Calculated properties

RbSrIrH6 (F-43m) / LDA / lowest q = 0 optical phonon frequency ν_opt (minus sign if imaginary) 101.5 cm-1
Na2NiZnO4 (P2/m), +2.4% uniaxial strain along [100], other dimensions held / r2SCAN / lowest q = 0 optical phonon frequency ν_opt (minus sign if imaginary) 118.9 cm-1
Rb3ZnF6 (P-1, No. 2), on the lattice of K3ZnF6 / r2SCAN / lowest q = 0 optical phonon frequency ν_opt (minus sign if imaginary) 54.24 cm-1
InGaAsBi (P3m1, No. 156) / HSE06 / lowest q = 0 optical phonon frequency ν_opt (minus sign if imaginary) 35.45 cm-1
cubic K2LiAlF6 (Fm-3m) / PBEsol / lowest q = 0 optical phonon frequency ν_opt (minus sign if imaginary) 111.1 cm-1
W2GaC (R3m, No. 160), +2.4% biaxial strain in the (0001) plane, other dimensions held / PET-OMAD-S (machine-learned potential) / lowest q = 0 optical phonon frequency ν_opt (minus sign if imaginary) 101.3 cm-1
fluorite-type PtAl2 (Fm-3m), -3.6% uniaxial strain along [001], other dimensions held / PET-OMAD-S (machine-learned potential) / lowest q = 0 optical phonon frequency ν_opt (minus sign if imaginary) 254.1 cm-1
copper aluminum diselenide (CuAlSe2) (P42/m, No. 84), +0.75% biaxial strain in the (001) plane / SOGGA / lowest q = 0 optical phonon frequency ν_opt (minus sign if imaginary) 37.44 cm-1
Cu2Te2S (C2/m), on the lattice of Ag2Te2S / r2SCAN (remark: doubtful: a control may not isolate what it is meant to, or may not be quite as described) / lowest q = 0 optical phonon frequency ν_opt (minus sign if imaginary) 18.84 cm-1
Li6S2Se (I4/mmm) / PBEsol+U / lowest q = 0 optical phonon frequency ν_opt (minus sign if imaginary) 118.0 cm-1
ZrO2 (Pca21), +2.4% shear strain between [001] and [010] / r2SCAN / lowest q = 0 optical phonon frequency ν_opt (minus sign if imaginary) 118.8 cm-1 / average high-frequency dielectric constant 5.039 / orientationally averaged refractive index in the long-wavelength limit 2.245; vs lab value: unstrained ZrO2 (phase not stated): refractive index = 2.16 (at 589.3 nm, average over directions); unstrained ZrO2 (tetragonal, P42/nmc): electronic permittivity = 4.9 (average over directions)
Cd5Hg3Se4Te4 (R3m, No. 160) / MACE-MPA-0 (machine-learned potential) / lowest q = 0 optical phonon frequency ν_opt (minus sign if imaginary) 13.13 cm-1
ScSeF (C2/m, No. 12) / SevenNet-l3i5+D3(BJ) (machine-learned potential) / lowest q = 0 optical phonon frequency ν_opt (minus sign if imaginary) 73.98 cm-1
Cu2CdSiS4 (Pmn21), at 10 GPa / r2SCAN / lowest q = 0 optical phonon frequency ν_opt (minus sign if imaginary) 37.64 cm-1 / average high-frequency dielectric constant 6.875 / orientationally averaged refractive index in the long-wavelength limit 2.622
alumina (Al2O3) (Cmc21, No. 36), +2% biaxial strain in the (001) plane / PBEsol / lowest q = 0 optical phonon frequency ν_opt (minus sign if imaginary) 164.2 cm-1 / isotropic average of the lattice thermal conductivity tensor at room temperature 32.28 W/(m K) / direction-averaged lattice contribution to the thermal conductivity at room temperature with every element isotopically pure 32.34 W/(m K); vs lab value: unstrained Al2O3 (phase not stated): thermal conductivity = 40 W/(m K) (single crystal, 300 K)
TiAu5 (P-62m) / HSE06 / lowest q = 0 optical phonon frequency ν_opt (minus sign if imaginary) 52.08 cm-1
ZrAl3-type Pd3In (I4/mmm, No. 139) / HSE06 / lowest q = 0 optical phonon frequency ν_opt (minus sign if imaginary) 101.6 cm-1
ordered Si0.5Ge0.5 (Fmmm, No. 69), at 3 GPa / GFN1-xTB (tight binding) / lowest q = 0 optical phonon frequency ν_opt (minus sign if imaginary) 74.98 cm-1
Cd2Hg4STe5 (P3m1, No. 156), +1.5% uniaxial strain along [1-100], other dimensions held / SOGGA / lowest q = 0 optical phonon frequency ν_opt (minus sign if imaginary) 14.48 cm-1
Ni4CuAl3 (P4/mmm, No. 123) / PBEsol / lowest q = 0 optical phonon frequency ν_opt (minus sign if imaginary) 116.4 cm-1 / phonon-limited in-plane resistivity ρab at room temperature 6.646 μΩ cm / phonon resistivity ρph parallel to c at room temperature 8.259 μΩ cm / electron-phonon coupling constant λ 0.223 / electron mean free path at room temperature 14.80 nm
CaAuSi2 (P63/mmc, No. 194) / PBEsol / lowest q = 0 optical phonon frequency ν_opt (minus sign if imaginary) 35.93 cm-1
TiRhCu (C2/c, No. 15) / MACE-MPA-0 (machine-learned potential) / lowest q = 0 optical phonon frequency ν_opt (minus sign if imaginary) 82.17 cm-1
yttrium orthoaluminate (YAlO3) (Pnma, No. 62), -1.6% biaxial strain in the (001) plane / PBEsol / lowest q = 0 optical phonon frequency ν_opt (minus sign if imaginary) 129.9 cm-1 / average high-frequency dielectric constant 4.172 / orientationally averaged refractive index in the long-wavelength limit 2.043; vs lab value: unstrained YAlO3 (Pnma): refractive index = 1.97 (mean index); unstrained YAlO3 (orthorhombic distorted perovskite (Pbnm), Pnma): electronic permittivity = 3.7 (single crystal, along c, 300 K, spectroscopic ellipsometry)
FeCoAl2 (Fm-3m, No. 225), at 10 GPa / BEEF-vdW / lowest q = 0 optical phonon frequency ν_opt (minus sign if imaginary) 265.5 cm-1
Cd3HgSTe3 (Pm, No. 6), at 6 GPa / Stillinger-Weber (force field) / lowest q = 0 optical phonon frequency ν_opt (minus sign if imaginary) 48.80 cm-1
MoSi2-type Au2Al (I4/mmm), +2% biaxial strain in the (110) plane / PBEsol / lowest q = 0 optical phonon frequency ν_opt (minus sign if imaginary) 70.00 cm-1
tungsten monohydride (WH) (P63/mmc, No. 194), -4.5% biaxial strain in the (0001) plane / PBEsol / lowest q = 0 optical phonon frequency ν_opt (minus sign if imaginary) 150.7 cm-1
Ga5N2As2Sb (R3m, No. 160), +2% biaxial strain in the (0001) plane / SevenNet-0 (machine-learned potential) / lowest q = 0 optical phonon frequency ν_opt (minus sign if imaginary) 30.59 cm-1
GaCu3 (Pm-3m, No. 221) / PBEsol / lowest q = 0 optical phonon frequency ν_opt (minus sign if imaginary) 158.9 cm-1
W2CGe (R3m, No. 160) / SevenNet-0 (machine-learned potential) / lowest q = 0 optical phonon frequency ν_opt (minus sign if imaginary) 76.95 cm-1
GaAl6P4As3 (R3m, No. 160), -2% biaxial strain in the (11-20) plane / PBEsol / lowest q = 0 optical phonon frequency ν_opt (minus sign if imaginary) 42.96 cm-1 / average high-frequency dielectric constant 9.089 / orientationally averaged refractive index in the long-wavelength limit 3.015
MgHf3N4 (Pm-3m, No. 221), +3.6% shear strain between [001] and [110] / PET-OMAD-S (machine-learned potential) / lowest q = 0 optical phonon frequency ν_opt (minus sign if imaginary) 142.0 cm-1